Simulation summary

Within DFT-PBEsol, Zr3V (Fm-3m) is found to have a volume of 20 Å3/atom.
Within DFT-r2SCAN, cubic ZnO (F-43m) (at 12 gigapascals) is found to have a volume of 11 Å3/atom. Experimentally, ZnO (P63mc) at ambient pressure has a volume of 11.90 Å³/atom (298 K, diffraction).